Simulation summary

the CoAl (100) surface (Pmmn) (8.0 Å thick) was studied in MACE-MPA-0 (machine-learned potential), where its surface energy equals 1.82 J/m2.
Within PBE+D3, the wurtzite CdS (11-20) surface (6.2 Å thick) (remark: doubtful: it includes the strain energy of another functional's geometry) is found to have a surface energy of 0.56 J/m2.
Sb4Se3TeS2 (Pm) was studied in PBE+D3(BJ), where its shear modulus (Hill average) equals 23.06 GPa, its Young's modulus (Hill average) equals 57.25 GPa, its highest zone-centre vibration of the computed cell equals 241.8 cm⁻¹, its energy of mixing from Sb4Se3Te3 and Sb4Se3S3 in the P2/m structure equals -5.581 meV/atom and its Poisson's ratio (Hill average) equals 0.241.
The (0001) surface of α-Ga2O3 (R-3c) (6.7 Å film) was studied in SevenNet-l3i5 (machine-learned potential), where its surface energy equals 0.77 J/m2.
the CdInAlO4 (11-20) surface (R3m) (8.4 Å thick) was studied in HSE, where its electron affinity equals 4.29 eV.
Within GGA-PBE, the (001) surface of α-cristobalite SiO2 (P41212) (5.3 Å film) is found to have a surface energy of 1.89 J/m2. Experimentally, SiO2 (phase not stated) has a mean surface energy of 0.307 J/m² (silica).
Within r²SCAN, the Cu (001) surface (5.5 Å thick) is found to have a surface energy of 1.71 J/m2. Experimentally, Cu (Fm-3m) has a mean surface energy of 1.67 J/m².
Within PBE+D3(BJ), a 2D sheet of Pt3S2Se4 (C2/m) (2-layer) is found to have a cleavage energy of 0.65 J/m2.
the β-Si3N4 (0001) surface (P6_3/m) (4.4 Å thick) was studied in GGA-PBE, where its mean distance to the nearest neighbour equals 1.675 Å, its distance between the film's outermost nuclei equals 3.609 Å and its shortest distance between two atoms equals 1.617 Å.
PdNiSi2 (Pmn2_1) was studied in r²SCAN, where its volume equals 13.4 Å³/atom.
The (11-20) surface of Y2Ni2BiSb (R3m) (8.9 Å film) was studied in GGA-PBEsol, where its ionization potential equals 3.58 eV.
Within GGA-PBE, PbGe (F-43m) is found to have a lattice constant a of 6.429 Å.
In2GaAlN4 (Pm) was studied in GGA-PBE, where its bulk modulus equals 149 GPa.
Within GGA-PBEsol, NaLi3InVO6 (P1) is found to have a formation energy of -2.07 eV/atom.
Within PBE+D3(BJ)+U, Hg-site Cu (Cu(Hg)) in Cd2HgS3 (P3m1) (1-in-4 replacement) (remark: doubtful) is found to have a net spin moment of the cell of 0.444 μB and a largest spin moment on one atom of 0.118 μB.
the CoRu (11-20) surface (R-3m) (7.7 Å thick) was studied in GGA-PBEsol, where its surface energy equals 2.99 J/m2.
Within r²SCAN, the neutral As self-interstitial (As(i)) in In6PAs3Sb2 (P3m1) (36 atoms/cell) is found to have a density of states within about 0.4 eV of the Fermi level of 0.350 states/eV per atom.
Within PET-OMat-S (machine-learned potential), a neutral Ge-on-Ti antisite defect (Ge(Ti)) in TiVGe2Si2 (F222) (pure-element reservoirs, 36-atom supercell) is found to have a formation energy of 4.63 eV.
the HfTiGe2Si2 (110) surface (F222) (4.3 Å thick) was studied in GGA-PBEsol, where its theoretical band gap equals 0.00 eV.
the Ni2AuSn (001) surface (Cmcm) (8.6 Å thick) was studied in GGA-PBEsol, where its density of states within about 0.2 eV of the Fermi level equals 0.692 states/eV per atom.
SnSSe (P-6m2) was studied in DFT-LDA, where its theoretical band gap equals 0.00 eV. As measured, SnSSe (alloy, P-3m1) has a band gap of 1.59 eV (nanostructure, diffuse reflectance).
Within r²SCAN, MgScSe2I (I-4m2) is found to have a lattice constant a of 4.313 Å and a lattice constant c of 15.95 Å.
Within DFT-LDA, the Li2CuO2 (010) surface (Immm) (3.6 Å thick) is found to have a magnetic moment of 0.20 μB/atom.
Within optB88-vdW, Pt2GeSi (Pmma) is found to have a density of states within about 0.2 eV of the Fermi level of 0.164 states/eV per atom.
Within PBEsol+D3, N-site C (C(N)) (site 4 of 8) in SiGe5N8 (Pm) (1-in-16 replacement) is found to have a net spin moment of the cell of 1 μB and a largest spin moment on one atom of 0.733 μB.
Within PET-OMAD-S (machine-learned potential), Ag2PdSn (Pmmn) is found to have a bulk modulus of 116 GPa.
TaMo4 (R-3m) was studied in EAM (force field), where its volume equals 16.0 Å³/atom.
Within optB88-vdW, NaGe2N3 (Cmc2_1) is found to have a theoretical widest gap near the Fermi level of 2.306 eV and a theoretical gap between filled and empty levels of 2.306 eV.
Within r²SCAN, SnHf2GeO8 (P2) is found to have a mean distance from Ge to its 6 nearest neighbours of 1.923 Å and a mean distance from Hf to its 6 nearest neighbours of 2.081 Å.
the PtHg2GaPb2 (11-20) surface (R-3m) (9.5 Å thick) was studied in GGA-PBEsol, where its work function equals 4.19 eV.
Within GGA-PBEsol, MgIn2 (C2/m) is found to have a density of states within about 0.4 eV of the Fermi level of 0.403 states/eV per atom.
Within GGA-PBE, Mo6PtAl (Pm-3) is found to have a lattice constant a of 4.988 Å.